We ran r2SCAN+rVV10 on AlGeSe(0001) (space group R-3m) and found that its E_vac − E_VBM is 4.55 eV. We ran hybrid DFT (HSE06) on CrSeI (space group Pmmn) and found that its calculated smallest direct gap is 1.06 eV. When Ga5Si (space group Pmma) is calculated with DFT (r2SCAN), the formation energy per atom is 0.13 eV atom⁻¹. When CuNi4Se5 (space group Cmcm) is calculated with r2SCAN+rVV10, the volume per atom is 15.9 Å³/atom. We ran r2SCAN+rVV10 on Y2ScNi2Bi5 (space group P-4m2) and found that its formation energy per atom is -0.65 eV atom⁻¹. We ran DFT-LDA on PtSe (space group R-3m) and found that its incompressibility is 79 GPa. We ran r2SCAN+rVV10 on InSbTe (space group Pnma) and found that its volumetric mass density is 6.03 g cm⁻³ and its cohesive energy per atom is 2.95 eV atom⁻¹. When Cd5Se4S (space group P3m1) is calculated with r2SCAN+rVV10, the incompressibility is 55 GPa. When the (210) surface of HfCrP (space group Pnma) is calculated with DFT (r2SCAN), the surface energy is 1.76 J m-2. We ran r2SCAN+DMFT at 600 K with a fixed double counting on ScMnAl2Si2 (space group P63/mmc) (double counting: fixed, bands: r2scan, kelvin: 600) and found that its relative DMFT spectral weight of the magnetic ions at the poorer gap edge (taken as 0 for no gap or a gap set by a wide band) is 0.00 %. When ZnTiN2 (space group P21/c) (NSP calculation) is calculated with DFT (r2SCAN), the calculated smallest direct gap is 1.94 eV. When the (0001) surface of Cr2Te3 (space group P-31c) is calculated with DFT (r2SCAN), the surface energy is 0.43 J m-2. When HfFeSi3 (space group C2221) is calculated with DFT (r2SCAN), the max. atomic moment is 0.59 μB, the volume magnetization μ_0M is 0.00 T, the magnitude of the spin polarisation P at the Fermi energy is 0.00 % and the energy advantage of parallel spin alignment over the best alternative arrangement is -5 meV per magnetic atom. We ran r2SCAN+rVV10 on HgAsO3(10-11) (space group P-31m) and found that its E_vac − E_VBM is 7.36 eV. We ran HSEsol on LiH (space group F-43m) and found that its calculated band-gap energy is 5.13 eV. We ran DFT (r2SCAN) on TaV2In (space group Cmcm) and found that its formation energy per atom is -0.11 eV atom⁻¹. When Ag2SeO4 (space group Pnma) is calculated with DFT (r2SCAN), the volume per atom is 14.3 Å³/atom. As measured, Ag2SeO4 (Fddd) has a volume of 14.60 Å³/atom (diffraction). When MgHgZn2Te4 (space group I-4) is calculated with r2SCAN+rVV10, the volume per atom is 30.9 Å³/atom. When KNdTc2O6 (space group R32) is calculated with hybrid DFT (HSE06) (remark: 4f levels left out), the calculated smallest direct gap is 2.74 eV. When TiVCrC(111) (space group P4/nmm) is calculated with DFT (r2SCAN), the surface energy is 2.43 J m-2. We ran the learned potential PET-MAD, at its own relaxed structure and not DFT's on CaBi (space group P63/mmc) and found that its equilibrium volume predicted by a machine-learned interatomic potential is 34.80 Å³/atom, its E_f (MLIP energies, MLIP-relaxed geometries) is -0.938 eV atom⁻¹ and its MLIP energy above competing phases (MLIP-relaxed structures) is -13 meV atom⁻¹. We ran PBEsol+DMFT at 600 K with a fixed double counting, paramagnetic on V3SnC (space group Pm-3m) (double counting: fixed, bands: pbesol, kelvin: 600) and found that its DMFT-calculated electronic gap of the paramagnet is 0.0 eV, its m*/m_DFT from DMFT is 1.59, its Sommerfeld constant per formula unit calculated within DMFT is 33.0 mJ/(mol K²), its largest long-time local moment (z component, paramagnetic DMFT) is 0.62 μB and its largest equal-time local moment along one axis in DMFT is 1.96 μB. We ran DFT (r2SCAN) on YMn3B2 (space group P6/mmm) and found that its incompressibility is 125 GPa. When Gd3Y5O12 (space group P1) is calculated with DFT (r2SCAN), the volumetric mass density is 6.04 g cm⁻³, the formation energy ΔE_cp relative to the most competing phases is 1 meV atom⁻¹ and the cohesive energy per atom is 7.15 eV atom⁻¹.